Simulation summary

Compound & Space group & Case & Method & Remark & Calculated band gap [eV] & experiment \\
\hline
BaMgSi & P4/nmm & (100) surface, 11.5 Å film & DFT (r2SCAN) & - & 0.0 & - \\
hexagonal Li$_{2}$Pt & P6/mmm & (11-20) face, d$_{slab}$ = 6.3 Å & DFT (PBE) & - & 0.0 & - \\
monoclinic ordered GaAs$_{0.5}$P$_{0.5}$ & Cm & (0 1 0) face, d$_{slab}$ = 11.7 Å & HSE06@PBE & - & 1.9 & bulk GaAs0.5P0.5 (alloy, F-43m): band gap = 2.0 eV (300 K) \\
Ga2SeS & P-3m1 & - & r2SCAN+rVV10 & - & 1.6 & - \\
magnesium oxide & - & (0 0 1) face, d$_{slab}$ = 17.0 Å & HSEsol & - & 5.0 & bulk MgO (rock-salt, Fm-3m): band gap = 7.8 eV (approximate) \\
FeI2 & P-3m1 & sheet, 3 layers & DFT (LDA) & not the ground state & 0.0 & - \\
Ag2CdSn & P21/m & (010) surface, 4.8 Å film & DFT (PBE) & - & 0.0 & - \\
rhombohedral ordered Hg$_{0.2}$Zn$_{0.8}$Se$_{0.6}$Te$_{0.4}$ & R3m & (11-20) face, d$_{slab}$ = 4.2 Å & DFT (LDA) & - & 2.4 & - \\
wolframite nickel tungstate & - & - & DFT (r2SCAN) & - & 1.5 & band gap = 2.97 eV (wolframite) \\
cubic PdAsSe & P2$_{1}$3 & - & DFT (PBEsol) & - & 0.0 & - \\
rhombohedral Li$_{2}$SbNbO$_{6}$ & R3 & - & PBE0 & - & 4.9 & - \\
vacancy-ordered double perovskite cesium hexabromostannate & Fm-3m & (1 1 1) face, d$_{slab}$ = 6.2 Å & HSE06@PBE & - & 2.9 & - \\
orthorhombic Ta$_{2}$NbSi$_{6}$ & C222 & (0 0 1) face, d$_{slab}$ = 6.6 Å & rev-vdW-DF2 & - & 0.0 & - \\
rutile-type silica & - & (1 1 0) face, d$_{slab}$ = 11.9 Å & HSE06@PBE & - & 6.0 & bulk SiO2 (P42/mnm): optical gap = 8.75 eV (single crystal, 290 K, optical absorption threshold) \\
zirconium diselenide & - & nanosheet & GFN1-xTB (tight binding) & - & 0.7 & - \\
orthorhombic Ga$_{2}$BAs$_{3}$ & Cmc2$_{1}$ & - & HSE06@PBE & - & 1.4 & - \\
ReFe3 & P63/mmc & (0001) surface, 8.1 Å film & DFT (PBEsol) & - & 0.0 & - \\
tetragonal Mg$_{3}$H$_{2}$Cl$_{4}$ & I4/mmm & (1 0 0) face, d$_{slab}$ = 14.6 Å & HSE06@PBE & - & 5.2 & - \\
hexagonal indium monotelluride & P6$_{3}$/mmc & - & HSE06@PBE & - & 0.7 & InTe (P63/mmc): band gap = 2.1 eV (film, 1 layer, scanning tunnelling spectroscopy) \\
tetragonal RuCuAl$_{4}$ & I422 & (1 0 0) face, d$_{slab}$ = 8.9 Å & DFT (LDA) & - & 0.0 & - \\
β-Si3N4 & P63/m & (0001) surface, 7.3 Å film & HSEsol & - & 3.1 & bulk Si3N4 (γ, spinel, Fd-3m): band gap = 5.05 eV \\
ScAlN2 & P4/mmm & (110) surface, 8.6 Å film & HSEsol & - & 2.5 & - \\
zinc-blende beryllium telluride & - & - & GLLB-SC & - & 3.1 & band gap = 2.7 eV (zincblende) \\
aluminum arsenide & - & (1 1 0) face, d$_{slab}$ = 12.0 Å & hybrid DFT (HSE06) & - & 1.7 & bulk AlAs (zincblende, F-43m): band gap = 2.15 eV (300 K, indirect) \\
ordered PbSnSe$_{2.5}$S$_{0.5}$ & - & nanosheet & rev-vdW-DF2 & - & 0.0 & - \\
rock-salt NaBr & Fm-3m & (110) surface, 10.5 Å film & hybrid DFT (HSE06) & - & 4.8 & bulk NaBr (NaCl structure, Fm-3m): band gap = 7.5 eV \\
rock-salt SrSe & Fm-3m & - & rev-vdW-DF2 & - & 2.5 & band gap = 3.81 eV (NaCl type, single crystal, 2 K, indirect, X conduction band to Γ valence band) \\
monoclinic magnesium metagermanate & C2/m & - & HSE06@PBE & - & 4.0 & MgGeO3 (Pbca): optical gap = 5.68 eV (polycrystal, 295 K, diffuse reflectance) \\
2H-silicon carbide & - & - & DFT (LDA) & - & 2.2 & band gap = 3.2 eV (2H) \\
trirutile iron(II) tantalate & - & (1 0 0) face, d$_{slab}$ = 9.6 Å & AM05 & - & 0.0 & - \\
rhombohedral zinc tin nitride & R3m & (11-20) face, d$_{slab}$ = 8.5 Å & DFT (PBE) & - & 0.2 & - \\
CrB-type NbB & Cmcm & (001) surface, 4.7 Å film & DFT (PBE) & - & 0.0 & bulk NbB (Cmcm): band gap = 0 eV (a metal, no gap) \\